{"formula": "alpha-HfNBr", "case": "at a pressure of 4 GPa", "xc": "PBE+D3(BJ)", "calculated VBM–CBM gap [eV]": 2.11}
{"formula": "hexagonal MgTiNi", "sg": "P6₂22", "xc": "DFT-PBE", "formation enthalpy [eV atom⁻¹]": -0.17}
{"formula": "orthorhombic W₂MoSi₆", "sg": "C222", "case": "(001)-plane biaxial strain: +3%", "xc": "DFT-PBE", "mean atomic volume [Å³/atom]": 14.2}
{"formula": "rhombohedral Sb₂Te₃", "sg": "R-3m", "xc": "PET-MAD-S 1.6+D3(BJ) (machine-learned potential)", "Hill shear modulus [GPa]": 18.00, "polycrystalline Young's modulus (Hill) [GPa]": 44.83, "elastic modulus C11 [GPa]": 60.89, "elastic modulus C12 [GPa]": 16.70, "elastic modulus C13 [GPa]": 18.68, "elastic modulus C33 [GPa]": 38.84, "observed": "shear modulus = 18 GPa (polycrystal, 300 K, resonant ultrasound), Young's modulus = 45 GPa (polycrystal, 300 K, resonant ultrasound)"}
{"formula": "RuRhCo2", "sg": "P3m1", "xc": "PW91", "DOS near EF (about ±0.2 eV) [states/eV per atom]": 1.053, "mean magnitude of the group velocity on the Fermi surface [10⁵ m/s]": 3.660, "spin polarisation in the vicinity of the Fermi level [%]": -8.31, "highest spin moment of any atom [μ_B]": 1.686}
{"formula": "orthorhombic Sn₃SiO₈", "sg": "Pmmm", "case": "lattice parameters set to Sn₃GeO₈ values", "xc": "DFT-PBEsol", "CBM effective mass [m0]": 0.18}
{"formula": "ZnTe", "sg": "F-43m", "case": "+1.5% biaxial strain in the (001) plane, other dimensions held", "xc": "AM05", "remark": "doubtful", "ε∞ (isotropic average)": 9.363, "observed": "unstrained ZnTe (F-43m): electronic permittivity = 7.28"}
{"formula": "tetragonal LaCu₄Al₈", "sg": "I4/mmm", "xc": "DFT-PBE", "mean atomic volume [Å³/atom]": 15.9}
{"formula": "rock-salt VC", "sg": "Fm-3m", "xc": "GFN1-xTB (tight binding)", "mean atomic volume [Å³/atom]": 8.8, "observed": "volume = 9.14 Å³/atom (diffraction)"}
{"formula": "rhombohedral Cd₂SbCl", "sg": "R3m", "xc": "PBE+D3(BJ)", "remark": "without LO-TO splitting", "ω_max(Γ) [1/cm]": 179}
{"formula": "tetragonal ScTaO₄", "sg": "P-4m2", "xc": "GW (G0W0 from PBE)", "calculated lowest direct band-gap energy E_dir [eV]": 4.191}
{"formula": "rhombohedral SrTiO₃", "sg": "R3m", "xc": "DFT-HSE06", "calculated VBM–CBM gap [eV]": 3.58, "observed": "SrTiO3 (cubic perovskite): band gap = 3.25 eV (indirect)"}
{"formula": "tetragonal Na₄IrO₄", "sg": "I4/m", "xc": "DFT-r2SCAN", "magnetization M [μ_B/atom]": 0.05}
{"formula": "trigonal Mg₂ZnO₃", "sg": "P-3m1", "xc": "revPBE+U+D4", "softest optical mode frequency at q = 0 (negative if unstable) [1/cm]": 107.3, "ε∞ (isotropic average)": 3.433, "isotropically averaged refractive index n(λ → ∞)": 1.853, "birefringence Δn (ne − no)": 0.022}
{"formula": "InAl2PAs2", "sg": "Imm2", "xc": "MS2", "calculated VBM–CBM gap [eV]": 1.89}
{"formula": "hexagonal Co₂MoVP₄", "sg": "P-6m2", "case": "uniaxially strained by +1.5% along [0001]", "xc": "DFT (LDA)", "unit cell dimension a [angstrom]": 3.218, "c lattice constant [angstrom]": 11.08, "ρ [g/cc]": 6.497, "mean nearest-neighbour distance [angstrom]": 2.269, "shortest center-to-vertex distance in the Mo coordination polyhedron [angstrom]": 2.449, "d_max from Mo to its first coordination shell [angstrom]": 2.781}
{"formula": "orthorhombic Nb₄AsP₃", "sg": "Pmm2", "xc": "DFT-PBE", "mean atomic volume [Å³/atom]": 16.5}
{"formula": "Sn3Ge3Si4", "sg": "Imm2", "xc": "DFT-PBE", "formation enthalpy [eV atom⁻¹]": 0.12}
{"formula": "CaF2-type CoSi₂", "case": "(001)-plane biaxial strain: +3%", "xc": "SevenNet-0 (machine-learned potential)", "mean atomic volume [Å³/atom]": 13.0, "observed": "unstrained CoSi2 (Fm-3m): volume = 12.87 Å³/atom (diffraction)"}
{"formula": "24R-ZnS", "sg": "R3m", "xc": "DFT-PBEsol", "unit cell dimension a [angstrom]": 3.788, "c lattice constant [angstrom]": 74.32, "ρ [g/cc]": 4.205, "mean nearest-neighbour distance [angstrom]": 2.320, "shortest center-to-vertex distance in the S coordination polyhedron [angstrom]": 2.319, "d_max from S to its first coordination shell [angstrom]": 2.325, "observed": "a = 3.82, c = 65.52 Å (21R, hexagonal axes); ZnS (wurtzite, P63mc): density = 4 g/cm³ (specific gravity)"}
{"formula": "monoclinic SnSiO₄", "sg": "P2₁", "xc": "DFT-PBE", "mean atomic volume [Å³/atom]": 14.9}
{"formula": "monoclinic WV₃SeTe₇", "sg": "Pm", "xc": "DFT (LDA)", "remark": "doubtful: it includes the strain energy of another functional's geometry", "formation enthalpy [eV atom⁻¹]": -0.30}
{"formula": "SnSbF", "sg": "P-6m2", "case": "at 4 GPa", "xc": "DFT (LDA)", "mean atomic volume [Å³/atom]": 18.8}
{"formula": "BiRuO3", "sg": "P4mm", "xc": "DFT-PBEsol", "mean atomic volume [Å³/atom]": 12.5}